First-principles data

formula; symmetry; system; functional; remark; result; measured
MgCd6Se6Te; R3m; -; hybrid DFT (HSE06); -; "calculated widest gap near the Fermi level 1.418 eV; calculated gap between filled and empty levels 1.418 eV"; -
Zr3S2Se4; -; neutral Se vacancy (site 2 of 2) in a sheet, 27-atom cell; HISS; -; calculated widest gap near the Fermi level 1.873 eV; -
MgCdZn6O8; Pm; nitrogen atom occupying an oxygen lattice site (site 5 of 8), 1 in 16; hybrid DFT (HSE06); -; "calculated widest gap near the Fermi level 1.987 eV; calculated gap between filled and empty levels 0.000 eV"; -
Lu3AlO6; R-3; neutral lutetium interstitial, 40-atom cell; DSH; -; "calculated widest gap near the Fermi level 4.140 eV; calculated gap between filled and empty levels 2.850 eV; net spin moment of the cell 1 μB; largest spin moment on one atom 0.117 μB"; -
Ga3AlN4; R3m; -; revTPSS; -; "calculated widest gap near the Fermi level 2.036 eV; calculated gap between filled and empty levels 2.036 eV"; Al0.25Ga0.75N (alloy): optical gap 4.2 eV (film, nanostructure, 10 K, approximate absorption edge, waveguide layer in GaN quantum dot heterostructure, photoluminescence excitation)
MgFeAlO4; Imma; -; DD-PBE0; -; "calculated widest gap near the Fermi level 4.466 eV; calculated gap between filled and empty levels 4.466 eV; largest spin moment on one atom 4.138 μB"; -
Hf2TiSe6; -; neutral antisite hafnium on the titanium sublattice in a sheet, 36-atom cell; rMS-RPBEl; -; "calculated widest gap near the Fermi level 0.453 eV; calculated gap between filled and empty levels 0.453 eV"; -
Cd2SSe; Pmmn; -; TASK; -; "calculated widest gap near the Fermi level 0.799 eV; calculated gap between filled and empty levels 0.799 eV"; -
PdSe6Cl2; P21/c; -; DD-r2SCANH; -; "calculated widest gap near the Fermi level 2.053 eV; calculated gap between filled and empty levels 2.053 eV"; -
In5Ga3Se5S3; Cm; -; HSEsol; -; "calculated widest gap near the Fermi level 1.363 eV; calculated gap between filled and empty levels 1.363 eV"; -
6H-Ba3SrTa2O9; -; neutral antisite strontium on the barium sublattice (12-fold site), 30-atom cell; DD-r2SCANH; -; "calculated widest gap near the Fermi level 6.673 eV; calculated gap between filled and empty levels 6.673 eV"; -
stannite-type AZTS; -; gold atom occupying a silver lattice site, 1 in 8; rMS-RPBEl; -; "calculated widest gap near the Fermi level 0.749 eV; calculated gap between filled and empty levels 0.749 eV"; -
B-ditantalum pentoxide; -; -; DFT (LDA); -; "calculated widest gap near the Fermi level 3.124 eV; calculated gap between filled and empty levels 3.124 eV"; Ta2O5 (Amm2): band gap 4.0 eV (powder, diffuse reflectance)
TlSn2Br5; Fmmm; Cd substituting for Tl, 1 in 4; B1WC; doubtful; calculated widest gap near the Fermi level 1.319 eV; -
Ga2Ge2O7; P21/c; Cr substituting for Ge, 1 in 8; hybrid DFT (HSE06); -; "calculated widest gap near the Fermi level 3.470 eV; calculated gap between filled and empty levels 3.470 eV; net spin moment of the cell 2 μB"; -
Ta4Pt5Ge5; P1; bismuth atom occupying a germanium lattice site (9-fold site), 1 in 10; vdW-DF3-opt2; -; "calculated widest gap near the Fermi level 1.040 eV; calculated gap between filled and empty levels 0.000 eV"; -
CaPS3; P21/c; iodine atom occupying a sulfur lattice site (site 3 of 3), 1 in 24; HISS; -; "calculated widest gap near the Fermi level 1.634 eV; calculated gap between filled and empty levels 1.611 eV; net spin moment of the cell 1 μB; largest spin moment on one atom 0.243 μB"; -
ZrTi4S10; P-3m1; -; r2SCAN0; -; "calculated widest gap near the Fermi level 1.635 eV; calculated gap between filled and empty levels 1.635 eV"; -
AgCd2InSe4; I-42m; zirconium atom occupying an indium lattice site, 1 in 4; hybrid DFT (HSE06); doubtful: the moment doesn't fit the electron count, so bands are partly filled on this k-mesh; "calculated widest gap near the Fermi level 1.412 eV; calculated gap between filled and empty levels 0.000 eV; net spin moment of the cell 0.750 μB; largest spin moment on one atom 0.456 μB"; -
Bi3InSb2Te9; -; hafnium atom occupying an antimony lattice site (site 2 of 2) in a sheet, 1 in 4; hybrid DFT (HSE06); -; "calculated widest gap near the Fermi level 0.560 eV; calculated gap between filled and empty levels 0.000 eV"; -
spinel magnesium indium selenide; -; neutral selenium vacancy, 28-atom cell; TASK; -; "calculated widest gap near the Fermi level 1.856 eV; calculated gap between filled and empty levels 1.856 eV"; -
MgCd6HgTe8; P1; -; HLE17; -; "calculated widest gap near the Fermi level 1.213 eV; calculated gap between filled and empty levels 1.213 eV"; -
manganese fluorotitanate; Fm-3m; oxygen atom occupying a fluorine lattice site, 1 in 24; BEEF-vdW; doubtful; calculated widest gap near the Fermi level 0.377 eV; -
Sc6MoO12; R-3; Sn substituting for Sc, 1 in 18; hybrid DFT (HSE06); -; "calculated widest gap near the Fermi level 2.078 eV; calculated gap between filled and empty levels 1.743 eV; net spin moment of the cell 1 μB; largest spin moment on one atom 0.594 μB"; -